First-principles data

- cubic perovskite BaFeO₃, +1.2% [001] uniaxial strain: TM magnetic moment 0.71 μ_B/atom [measured: unstrained BaFeO3 (cubic perovskite, Pm-3m): saturation moment per atom = 0.7 μB (powder, in a saturating field, magnetisation)]
- Ti₂FeCo in P4/mmm: BLYP+SOC magnetic moment 0.19 μ_B/atom
- PuGa₂ in P6/mmm: mTASK magnetic moment 2.03 μ_B/atom
- MnCoFe₂ in P4/mmm, +1.5% [001] uniaxial strain: MS0 magnetic moment 1.84 μ_B/atom
- FeMn₃Pd₃ in P1: DFT-HSE06 magnetic moment 0.00 μ_B/atom
- Rh4NiCu in P3m1, -0.8% uniaxial strain along [0001]: DFT-PBEsol magnetic moment 0.25 μ_B/atom
- UNiP2 in P4/nmm, +1.5% biaxial strain in the (001) plane, other dimensions held: DFT (LDA) magnetic moment 0.26 μ_B/atom
- LiLa2FeO6 in R-3: DFT-r2SCAN (remark: not the ground state) magnetic moment 0.30 μ_B/atom
- Cs₂MnF₂Cl₄ in I4/mmm: GAM magnetic moment 0.33 μ_B/atom
- MnAu₂Sn in Fm3̄m, +1.5% [111] uniaxial strain: MS2 magnetic moment 1.07 μ_B/atom
- LaCrCl₂F₄ in I4/mmm, (001)-plane biaxial strain: +2%: PBEsol+SOC magnetic moment 0.37 μ_B/atom
- PdPtFeTe₆ in P312: HSEsol magnetic moment 0.01 μ_B/atom